Simulation summary

CNNbZr [P4/mmm, no. 123], under biaxial strain of +0.5% in the (001) plane by GGA-PBE → mean atomic volume 11.9 Å³ per atom
FeSe (iron selenide) [P6_3/mmc, no. 194], at the lattice parameters of FeS by GGA-PBE → total magnetic moment per atom 0.00 μB/atom
AlN8ScY6 [C2/m, no. 12] by PET-MAD-S 1.6+D3(BJ) (machine-learned potential) → E_form -1.92 eV atom⁻¹
AlC2GeTa4 [P-6m2, no. 187] by LAK → calculated band gap E_g 0.00 eV
Al4Ni3 [C2/m, no. 12], under biaxial strain of +1.2% in the (100) plane by GGA-PBEsol → cell parameter a 11.10 Å, length of lattice vector b 3.887 Å, unit-cell edge length c 4.809 Å, mass per unit volume 4.786 g/cm^3, nearest-neighbor distance averaged over all atoms 2.391 Å, d_min(Ni–first shell) 2.370 Å
VWN2 [Imm2] by PET-OMAD-S (machine-learned potential) → mean atomic volume 9.3 Å³ per atom
GaInO3 [P6_3/mmc, no. 194], under biaxial strain of -1.6% in the (0001) plane by PBE0@PBE → calculated band gap E_g 3.72 eV [experiment: unstrained GaInO3 (β-Ga2O3 type, C2/m): band gap 3.3 eV (approximate)]
Al4CoRh2Ru [P4mm, no. 99], under biaxial strain of -2.25% in the (001) plane by GGA-PBE → mean atomic volume 12.7 Å³ per atom
Cs2PbO3 [Cmc21], +1% uniaxial strain along [001] by GGA-PBE → longest O bond length in the first coordination shell 2.232 Å, average Poisson strain -0.224 %
Ga2InLuO6 [Cm, no. 8] by SevenNet-l3i5 (machine-learned potential) (remark: without LO-TO splitting) → highest-frequency Γ mode without LO–TO splitting 666 1/cm
Al2As6B3Ga [P3m1, no. 156] by DFT-LDA → calculated E_g^dir 0.197 eV
Sc2O3 (scandium oxide) [R3m, no. 160], +1.2% strain applied along the [11-20] axis by r2SCAN meta-GGA (remark: doubtful) → electron band mass 0.86 m0
MnNbS4 [Amm2, no. 38], under biaxial strain of +2.4% in the (100) plane by GGA-PBE → largest single-site spin moment (m_max) 2.985 μ_B
MnFe2Ni9 [P-3m1], +0.75% biaxial strain in the (0001) plane by WC → total magnetic moment per atom 1.19 μB/atom
cesium silver indium chloride double perovskite, under biaxial strain of +1.5% in the (001) plane by GGA-PBEsol → mean atomic volume 28.5 Å³ per atom [experiment: unstrained Cs2AgInCl6 (Fm-3m): volume 28.68 Å³/atom (213 K, diffraction)]
CoPt3Si8 [Cmmm, no. 65], +1.5% strain applied along the [001] axis by GGA-PBE (remark: doubtful) → strain energy per atom 1.297 meV atom⁻¹
SiC (silicon carbide) [P3m1, no. 156], [0001], [1-100] shear strain component = +3.38% by GFN1-xTB (tight binding) → calculated band gap E_g 2.13 eV [experiment: unstrained SiC (α (mainly 6H), P63mc): band gap 2.86 eV (298 K)]
CoFeMn2 [Pmmm, no. 47], under biaxial strain of +1.5% in the (001) plane by DFT-LDA (remark: doubtful) → D(E) averaged from about 0.2 eV below to about 0.2 eV above E_F 1.440 states/eV per atom
Sc6InN7 [Immm], at 3 GPa by DFT-LDA → cell parameter a 3.149 Å, length of lattice vector b 4.443 Å, unit-cell edge length c 21.96 Å, mass per unit volume 5.217 g/cm^3, nearest-neighbor distance averaged over all atoms 2.196 Å, d_min(N–first shell) 2.169 Å
PbI2 [P42/mnm] by GGA-PBE → mean atomic volume 47.9 Å³ per atom [experiment: PbI2 (R-3m): volume 41.84 Å³/atom (diffraction)]
Ge2SeTe, sheet by HSE06@PBE → calculated E_g^dir 0.991 eV
AlGaInN3 [Imm2, no. 44] by r2SCAN meta-GGA → electron band mass 0.18 m0
Ni3PtSi2Sn2 [Pm, no. 6] by SevenNet-l3i5 (machine-learned potential) → compression modulus 132 GPa
SnSi4Ge5 [I-4m2], -1.5% biaxial strain in the (001) plane by GGA-PBE → mean atomic volume 22.9 Å³ per atom
YCl3 (yttrium chloride) [P6_3/m, no. 176], at 2 gigapascals by r2SCAN meta-GGA → mean atomic volume 22.8 Å³ per atom [experiment: YCl3 (C2/m) at ambient pressure: volume 31.05 Å³/atom (diffraction)]
Cs2S3 (dicesium trisulfide) [Cmc2_1, no. 36], under biaxial strain of +1% in the (010) plane by GGA-PBEsol → cell parameter a 7.639 Å, length of lattice vector b 10.86 Å, unit-cell edge length c 8.014 Å, mass per unit volume 3.616 g/cm^3, nearest-neighbor distance averaged over all atoms 2.607 Å, d_min(S–first shell) 2.090 Å [experiment: Cs2S3 (Cmc21): a = 7.712, b = 10.939, c = 8.111 Å (diffraction, on the paper's own axes); unstrained Cs2S3 (Cmc21): density 3.47 g/cm³]
MoReS2Se2 [P-6m2, no. 187] by r2SCAN meta-GGA → D(E) averaged from about 0.2 eV below to about 0.2 eV above E_F 0.332 states/eV per atom, near-E_F spin polarization 59.81 %, largest single-site spin moment (m_max) 0.621 μ_B
AlN3Sc2 [C2/m, no. 12] by mBJ → directional harmonic mean hole mass ⟨1/m_h*⟩⁻¹ 0.393 m0
Ga2SbCl [P-6m2] by DFT-LDA → D(E) averaged from about 0.2 eV below to about 0.2 eV above E_F 0.259 states/eV per atom
HfO8Ti2Zr [Pm, no. 6], under biaxial strain of -0.8% in the (001) plane by PBE+U → electron band mass 1.04 m0
AlP (aluminum phosphide) [P6_3mc, no. 186], at the lattice parameters of AlAs by DFT-LDA (remark: without LO-TO splitting) → highest-frequency Γ mode without LO–TO splitting 384 1/cm
WN (tungsten mononitride) [P6_3mc, no. 186] by GGA-PBEsol → mean atomic volume 11.5 Å³ per atom [experiment: WN (P-6m2): volume 10.23 Å³/atom (diffraction)]